First-principles data

r2SCAN+rVV10 gives MgHfS₂ [P6₃/mmc] a V/N of 17.1 Å³/atom.
r²SCAN gives Co2VO6 [P-31m] a V/N of 8.7 Å³/atom.
r2SCAN+rVV10 predicts that paramelaconite (Cu₄O₃) has a V/N of 11.7 Å³/atom. As measured, it has a volume of 12.09 Å³/atom (diffraction).
r²SCAN gives PbVO₃ [P4mm] a V/N of 13.7 Å³/atom. Experiment gives it a volume of 13.53 Å³/atom (300 K, diffraction).
vdW-DF-cx gives GaSe [Pmn21] a V/N of 24.2 Å³/atom. In the lab, GaSe (P63/mmc) shows a volume of 24.13 Å³/atom (diffraction).
r²SCAN predicts that NbCrMnGaC2 [P-6m2] has a V/N of 11.7 Å³/atom.
r²SCAN predicts that Nb₄Ge₃ [I222] has a V/N of 17.1 Å³/atom.
HSE06+D3 predicts that Sc(AsF₆)F₂ [P-1] has a V/N of 16.0 Å³/atom.